Calculated properties

DFT-PBEsol predicts that As2Te3 (diarsenic tritelluride) (R-3c) has a volume of 29 Å^3/atom. Experiment gives As2Te3 (C2/m) a volume of 28.25 Å³/atom (diffraction).
DFT (LDA) predicts that PtNbHfS6 (P3m1) has a density of states within about 0.2 eV of the Fermi energy of 0.288 states/eV per atom.
WC predicts that In4N2AsSb (P3m1) (remark: doubtful: it includes the strain energy of another functional's geometry) has a formation energy per atom of 0.2 eV per atom.
PBEsol+U gives CrVO4-type PVO4 (↑↑ spin arrangement) a magnetic moment of 0.3 μ_B/atom.
DD-r2SCANH gives WYN3 (C2/c) (at p = 5 GPa) a calculated minimum direct band gap of 3.887 eV.
r2SCAN+D3(BJ) predicts that Bi2InTe4 (R-3m) (R-3m ordering, 20% unlike pairs) has a density of states within about 0.4 eV of the Fermi energy of 0.305 states/eV per atom and a total energy minus that of the R-3m configuration in which 40% of pairs are unlike of 20.56 meV/atom.
B1WC predicts that AlGa2N2P (Imm2) (+1% biaxial strain in (010), no Poisson relaxation) has a calculated minimum direct band gap of 1.238 eV and a median optical transition energy E_med of 6.894 eV.
DFT-r2SCAN predicts that Be2Cd3S5 (Imm2) has a density of 4.198 g cm⁻³, a mean nearest-neighbour distance of 2.253 angstrom, a unit-cell parameter a of 3.784 angstrom, a b-axis lattice constant of 19.13 angstrom, a cell parameter along the c axis of 5.634 angstrom and a d_avg (S site to first-shell neighbours) of 2.159 angstrom.
DFT-r2SCAN gives Cu3CS4 (I-42m) (+0.5% uniaxial strain along [001]) an E_strain of 0.109 meV/atom and a stress along the uniaxial loading direction (positive for tension) of 0.381 GPa.
rev-vdW-DF2 predicts that NiSb4Te7 (P-3m1) (at 4 GPa) (remark: doubtful: the average over energy may be far from the value at the Fermi level itself, and can even change the other way) has a density of states within about 0.4 eV of the Fermi energy of 0.464 states/eV per atom.
DFT-HSE06 gives B7N4P3 (I-4m2) a formation energy per atom of -0.5 eV per atom.
MN15-L gives NaLi2CrO4 (I-42m) a magnetic moment of 0.1 μ_B/atom.